Simulation summary

orthorhombic Ag2GeHgS2Te2 (space group Aem2) by r2SCAN -> lattice constant a 8.647 Å, lattice constant b 8.803 Å, lattice constant c 11.58 Å, density 6.090 g/cm³, mean distance to the nearest neighbour 2.477 Å
tetragonal Pt4Si3Sr2 (space group I-4m2) by r2SCAN -> lattice constant a 4.178 Å, lattice constant c 20.11 Å, density 9.838 g/cm³, mean distance to the nearest neighbour 2.604 Å, shortest distance from Si to its first shell of neighbours 2.405 Å, longest distance from Si to its first shell of neighbours 2.530 Å
monoclinic Ir2SSeSn2 (space group Pc), (010) plane strained biaxially by +2.4% by HSE06 -> lattice constant a 6.461 Å, lattice constant b 6.188 Å, lattice constant c 6.488 Å, density 10.14 g/cm³, mean distance to the nearest neighbour 2.477 Å, shortest distance from S to its first shell of neighbours 2.362 Å
orthorhombic C2NbW (space group Pmm2), uniaxially strained by +1% along [100] by r2SCAN -> lattice constant a 2.880 Å, lattice constant b 8.963 Å, lattice constant c 5.146 Å, density 11.28 g/cm³, mean distance to the nearest neighbour 2.221 Å, shortest distance from W to its first shell of neighbours 2.204 Å
hexagonal Kr (space group P63/mmc), uniaxially strained by -1% along [1-100] by HSE06+D3 -> lattice constant a 4.260 Å, lattice constant c 7.010 Å, density 2.509 g/cm³, mean distance to the nearest neighbour 4.260 Å, shortest distance from Kr to its first shell of neighbours 4.260 Å, longest distance from Kr to its first shell of neighbours 4.304 Å [experiment: Kr (P63/mmc): a = 4 Å (film, 26 K); unstrained Kr (fcc, Fm-3m): density 3 g/cm³ (85 K, X-ray)]
monoclinic CsNa2RbSSe (space group C2) by HSE06 -> lattice constant a 9.712 Å, lattice constant b 15.78 Å, lattice constant c 6.860 Å, density 3.350 g/cm³, mean distance to the nearest neighbour 3.099 Å
Zn2Cd2S2SeTe (space group C2) by r2SCAN -> lattice constant a 8.225 Å, lattice constant b 11.86 Å, lattice constant c 5.830 Å, density 5.139 g/cm³, mean distance to the nearest neighbour 2.457 Å
orthorhombic Ge7Y3 (space group Cmmm) by r2SCAN -> lattice constant a 4.005 Å, lattice constant b 25.01 Å, lattice constant c 4.123 Å, density 6.233 g/cm³, mean distance to the nearest neighbour 2.839 Å